Calculated properties

r²SCAN gives Al2Ni3FeSi2 (space group P2_1) an enthalpy of formation of -0.52 eV atom⁻¹.

r2SCAN+rVV10 predicts that sodium aurate (NaAuO2) (space group C2/m) has a theoretical density of 8.03 g/cm³, an E_compound − E_competing phases of 10 meV atom⁻¹ and a cohesive energy of 3.58 eV atom⁻¹.

As measured, ZrZn2 (Fd-3m) has a saturation magnetisation of 0.04 T. GGA-PBE predicts that C15 ZrZn2 (space group Fd-3m) has a max. atomic moment of 0.54 μ_B, a J_s of 0.20 T, an absolute value of the spin polarization at E_F of 42 % and a ferromagnetic stabilization energy relative to the lowest competing magnetic order of 30 meV per magnetic atom.

GGA-PBE gives Pb2HfO4 (space group C2/c) a mean atomic volume of 20.2 Å³ per atom.

r2SCAN+U predicts that TiCoLi2O4 (space group P2/m) has a net magnetic moment μ of 0.00 μB per atom.

r2SCAN+rVV10, from the elastic constants predicts that PaCsSe3 (space group Pm-3m) has a polycrystalline P-wave velocity V_P of 4.07 km s⁻¹, a polycrystalline transverse sound velocity of 2.25 km s⁻¹ and a Debye temperature θ_D calculated from elastic constants of 225 K.

r²SCAN gives SnCu2Li (space group Pmmn) a mean atomic volume of 14.5 Å³ per atom.

Measurements on La2Li2Ge3 (Cmcm) find a volume of 21.55 Å³/atom (200 K, diffraction). r²SCAN gives La2Li2Ge3 (space group Cmcm) a mean atomic volume of 21.8 Å³ per atom.

GGA-PBE predicts that MgKSb (space group P4/nmm) has an enthalpy of formation of -0.60 eV atom⁻¹.

r²SCAN predicts that Al5La4Si3H4 (space group P1) has a mean atomic volume of 17.9 Å³ per atom.

r2SCAN with independent particles and HSE06's gap, at long wavelengths gives ZnMgSi2P4 (space group Pc) (gap: HSE06, wavelength: 589, thickness: 500) a n(0) (IPA) of 2.88 and a Δn(ω→0) in the IPA of 0.038.

r²SCAN gives InCo2Ce2 (space group P4/mbm) (without spin polarization) an enthalpy of formation of -0.19 eV atom⁻¹.

r²SCAN predicts that elpasolite LaNaCs2F6 (space group Fm-3m) has a shear modulus of 17.5 GPa and a Young's modulus E of 45 GPa.

r2SCAN+U predicts that Ni4La4O11 (space group C2/c) has a max. atomic moment of 1.49 μ_B, a J_s of 0.20 T, an absolute value of the spin polarization at E_F of 100 % and a ferromagnetic stabilization energy relative to the lowest competing magnetic order of 50 meV per magnetic atom.

r2SCAN+rVV10 gives VTlCl3 (space group P6_3/mmc) a mean atomic volume of 24.0 Å³ per atom.

As measured, FeO(OH) (phase not stated) has a density of 4.26 g/cm³. r2SCAN+rVV10 gives epsilon-iron(III) oxide-hydroxide a theoretical density of 4.53 g/cm³ and an E_compound − E_competing phases of 5 meV atom⁻¹.

r²SCAN predicts that SnSrN2 (space group Pna2_1) has an enthalpy of formation of -0.48 eV atom⁻¹.

r²SCAN gives Ir2NaSi2 (space group I4/mmm) a computed band gap of 0.00 eV.

When Mg0.5Zn0.5Fe2O4 (alloy, Fd-3m) is measured, the saturation magnetisation is 0.35 T (ceramic). r2SCAN+U gives Fe4ZnMgO8 (space group R3m) a max. atomic moment of 3.96 μ_B, a J_s of 0.78 T and a ferromagnetic stabilization energy relative to the lowest competing magnetic order of -132 meV per magnetic atom.

r²SCAN predicts that PdCoP6 (space group C2/m) has an enthalpy of formation of -0.37 eV atom⁻¹.

r2SCAN+rVV10 predicts that copper aluminum sulfide (CuAlS2) (space group P3m1) has an enthalpy of formation of -0.85 eV atom⁻¹.

In experiments on YbO (Fm-3m), the volume is 14.35 Å³/atom (diffraction). GGA-PBE predicts that rocksalt ytterbium monoxide (without spin polarization) has a mean atomic volume of 14.0 Å³ per atom.

r2SCAN+rVV10 predicts that CrLi2Cl4 (space group Cmmm) has a net magnetic moment μ of 0.00 μB per atom.

G0W0 with the Bethe-Salpeter equation (from r2SCAN) gives lanthanum oxyselenide (La2O2Se) (space group P-3m1) a computed binding energy of the exciton associated with the optical gap of 0.31 eV.

r²SCAN gives EuGaBS4 (space group P2) a net magnetic moment μ of 1.00 μB per atom.

r2SCAN+rVV10 gives BiCs2Cl5 (space group C2/m) a mean atomic volume of 33.6 Å³ per atom.

r2SCAN+rVV10 predicts that Ba(OH)2·2H2O (space group Pm) has a net magnetic moment μ of 0.00 μB per atom.

r²SCAN gives ZnTi6Te (space group Pm-3) a mean atomic volume of 16.9 Å³ per atom.

HSE gives LiNaSiO3 (space group Cc) a computed minimum direct band gap of 6.58 eV.

GGA-PBE predicts that cubic Laves phase Ru2Pu has a max. atomic moment of 4.73 μ_B, a J_s of 0.88 T, an absolute value of the spin polarization at E_F of 53 % and a ferromagnetic stabilization energy relative to the lowest competing magnetic order of 25 meV per magnetic atom.

GGA-PBEsol gives InCoSc2 (space group P4/mmm) (remark: the magnetic order is undecided) a net magnetic moment μ of 0.12 μB per atom.

r²SCAN gives Cu5LiSi2 (space group R-3m) an enthalpy of formation of -0.11 eV atom⁻¹.